Calculated properties

orthorhombic Ta₂NbHfN₄ (Pmm2, No. 25) by r2SCAN -> electron-phonon resistivity at 300 K 31.6 μΩ cm
rhombohedral Ti₃O (R3̄c, No. 167) by PBEsol -> cell volume per atom 13.3 Å³ per atom [experiment: Ti3O (P-31c): volume = 13.72 Å³/atom (diffraction)]
B19 WIr (Pmma, No. 51) by PET-OMat-S (machine-learned potential) -> cell volume per atom 15.2 Å³ per atom [experiment: volume = 14.78 Å³/atom (diffraction)]
hexagonal CaSiTeO₆ (P6̄c2, No. 188) by r2SCAN -> static ε_r 8.7
trigonal Na₂CdSTe (P3m1, No. 156) by rVV10 -> elastic stiffness constant C13 16.65 GPa, elastic stiffness constant C33 36.61 GPa, elastic stiffness constant C44 13.87 GPa, Poisson's ratio (Voigt–Reuss–Hill average) 0.293, polycrystalline longitudinal sound velocity 3.433 km s⁻¹, polycrystalline transverse sound velocity 1.859 km s⁻¹
cubic TaNiSi (F4̄3m, No. 216), +2% biaxial strain in the (001) plane, other dimensions held by r2SCAN+rVV10 -> basal-plane resistivity scaling figure of merit (ρ_0λ) 9.706 10⁻¹⁶ Ω m², ρλ along the c-axis 9.871 10⁻¹⁶ Ω m², E(ε) − E(0) 16.16 meV atom⁻¹, average in-plane normal stress (+ tensile, − compressive) 8.327 GPa
tetragonal Al₂Se₂Te (I4₁md, No. 109), at 8 GPa by r2SCAN (remark: without LO-TO splitting) -> maximum zone-center phonon frequency (no LO-TO splitting) 474 cm-1
LaIrGa3 (I4mm) by MACE-MPA-0 (machine-learned potential) -> lowest zone-center optical phonon frequency (negative if imaginary) 67.04 cm-1
Pd4PtAg4 (I4/mmm), +1% uniaxial strain along [001] by EAM (force field) -> lowest zone-center optical phonon frequency (negative if imaginary) 89.90 cm-1
monoclinic GaAlB₂N₄ (Cm, No. 8) by TASK -> hole effective mass (harmonic mean over directions) 0.629 m0
tetragonal Ta₂SiP₃ (P4̄m2, No. 115) by RPA@r2SCAN (remark: doubtful: it includes the strain energy of another functional's geometry) -> formation energy per atom -0.61 eV atom⁻¹
rhombohedral Ti₃Al₂ (R3̄m, No. 166) by PET-OMat-S (machine-learned potential) (remark: without LO-TO splitting) -> maximum zone-center phonon frequency (no LO-TO splitting) 337 cm-1
orthorhombic SnPbSi₂O₈ (Cmmm, No. 65) by r2SCAN (remark: without LO-TO splitting) -> maximum zone-center phonon frequency (no LO-TO splitting) 825 cm-1
tetragonal SrFeIrP₂ (I4̄m2, No. 119) by PBEsol+DMFT -> theoretical bandgap energy 0.00 eV
TaS2 (R-3m), -0.8% uniaxial strain along [1-100] by rVV10 (remark: without LO-TO splitting) -> maximum zone-center phonon frequency (no LO-TO splitting) 362 cm-1 [experiment: unstrained TaS2 (2H, P63/mmc): highest zone-centre phonon = 400 cm⁻¹ (Raman spectroscopy)]
orthorhombic In₂S₃ (Imm2, No. 44), -1% uniaxial strain along [100] by r2SCAN -> lattice parameter a 3.927 Å, b 12.04 Å, c-axis lattice parameter 5.621 Å, ρ_calc 4.071 g/cm3, average nearest-neighbor distance 2.441 Å, minimum first-shell coordination distance d_min of S 2.395 Å [experiment: unstrained In2S3 (β, I41/amd): density = 4.63 g/cm³ (300 K)]
trigonal NaLi₂AcP₂ (P3̄m1, No. 164) by LDA -> Debye temperature from elastic constants 378.6 K
rhombohedral Mg₂HgZn₂Te₅ (R3m, No. 160), +2.25% shear strain between [0001] and [11-20] by PBEsol (remark: without LO-TO splitting) -> maximum zone-center phonon frequency (no LO-TO splitting) 280 cm-1
trigonal HfVI₆ (P3̄1m, No. 162) by PBEsol+DMFT (remark: not the ground state) -> largest local d moment surviving at long times in the paramagnet 2.996 μB, highest instantaneous on-site magnetic moment of the d electrons 3.133 μB
rhombohedral CaMnF₆ (R3̄, No. 148), +1.5% biaxial strain in the (0001) plane by HSE06 -> maximum atom-resolved spin moment 2.644 μB
trigonal Cd₃Ga₃Te₂SeI₃ (P31m, No. 157) by rVV10 (remark: without LO-TO splitting) -> maximum zone-center phonon frequency (no LO-TO splitting) 237 cm-1
tetragonal Hg₄RhNi (I4/mmm, No. 139) by HSE06 -> formation energy per atom -0.07 eV atom⁻¹
Hf2ZnCd (P4/mmm) by HSE06 -> theoretical bandgap energy 0.00 eV
Pb4O2SBr2 (C2/m) by r2SCAN -> formation energy per atom -1.17 eV atom⁻¹